Calculated properties

crystal, symmetry, system, theory, result, experimental value
Ga7NP3As3, "Cm, No. 8", -, r²SCAN, unit-cell parameter a 6.651 angstrom; lattice constant b 3.841 angstrom; lattice parameter c 22.04 angstrom, -
CdO, P3m1, -, r²SCAN, unit-cell parameter a 3.620 angstrom; lattice parameter c 17.23 angstrom, -
Zn3S2Se, "P63mc, No. 186", "P_S (site 1 of 2), 1 out of 16", r²SCAN, unit-cell parameter a 3.862 angstrom; lattice parameter c 19.15 angstrom; mean dopant–neighbour distance over the 4 closest atoms 2.308 angstrom; change in average atomic volume -0.004 %, -
B3 zinc monoxide, -, "P_O, 1 out of 16", r²SCAN, unit-cell parameter a 4.606 angstrom; mean dopant–neighbour distance over the 4 closest atoms 2.250 angstrom; change in average atomic volume 3.520 %, -
Ca2Ir3PtSi4, C222, "Ga substituting for Si (site 2 of 3), 1 in 12", r²SCAN, unit-cell parameter a 5.765 angstrom; lattice constant b 5.773 angstrom; lattice parameter c 10.16 angstrom; mean dopant–neighbour distance over the 4 closest atoms 2.500 angstrom; change in average atomic volume 0.532 %, -
Hf2ZrNbN4, "P-6m2, No. 187", "Pb_Zr, 1 out of 4", r²SCAN, unit-cell parameter a 3.128 angstrom; lattice parameter c 11.10 angstrom; mean dopant–neighbour distance over the 6 closest atoms 2.480 angstrom; change in average atomic volume 2.545 %, -
ScTiNi2, P4/mmm, "Pt substituting for Ni, 6.25% Pt", r²SCAN, unit-cell parameter a 3.040 angstrom; lattice parameter c 6.371 angstrom; mean dopant–neighbour distance over the 13 closest atoms 2.845 angstrom; change in average atomic volume 1.030 %, -
triiron silicide, "Fm-3m, No. 225", "Ir_Si, 1 out of 8", r²SCAN, unit-cell parameter a 5.662 angstrom; mean dopant–neighbour distance over the 8 closest atoms 2.494 angstrom; change in average atomic volume 2.198 %, -
L12 AuCu3, -, "Rh_Cu, doped with 4.17% rhodium", r²SCAN, unit-cell parameter a 3.743 angstrom; mean dopant–neighbour distance over the 12 closest atoms 2.666 angstrom; change in average atomic volume 0.648 %, -
Ga4Al4AsSb7, "Cm, No. 8", -, r²SCAN, unit-cell parameter a 14.29 angstrom; lattice constant b 4.318 angstrom; lattice parameter c 14.92 angstrom; angle β between the conventional lattice vectors a and c 100.1 °, -
ZnAlPS, -, "(11-20)-oriented film, approximately 13 Å thick, indexed in the unit cell of the ordered structure", GGA-PBEsol, unit-cell parameter a 6.613 angstrom; lattice constant b 6.641 angstrom; mean NN distance 2.301 angstrom; distance between the outermost atomic planes 12.02 angstrom, -
CdZn3Te4, R3m, "Ga substituting for Cd, 1 in 4", r²SCAN, unit-cell parameter a 4.383 angstrom; lattice parameter c 43.49 angstrom; mean dopant–neighbour distance over the 4 closest atoms 2.756 angstrom; change in average atomic volume -0.108 %, -
LiBaBi, "P63/mmc, No. 194", -, r²SCAN, unit-cell parameter a 5.012 angstrom; lattice parameter c 9.276 angstrom, "a = 4.992 Å (single crystal, 200 K, single-crystal X-ray diffraction)"
CsPb2F5, "I4/mmm, No. 139", -, HSE, unit-cell parameter a 4.762 angstrom; lattice parameter c 14.70 angstrom; ρ_calc 6.399 g cm⁻³; mean NN distance 2.457 angstrom; minimum distance between any two atoms 2.315 angstrom, -
Cu2HgSnTe4, "I-42m, No. 121", "Co_Sn, 1 out of 4", r²SCAN, unit-cell parameter a 6.197 angstrom; lattice parameter c 12.27 angstrom; mean dopant–neighbour distance over the 4 closest atoms 2.549 angstrom; change in average atomic volume -2.731 %, -
Sr2Mg4SnGe3, "C222, No. 21", "Na_Sr, 1 out of 6", r²SCAN, unit-cell parameter a 6.491 angstrom; lattice constant b 6.478 angstrom; lattice parameter c 11.58 angstrom; mean dopant–neighbour distance over the 16 closest atoms 3.583 angstrom; change in average atomic volume -0.245 %, -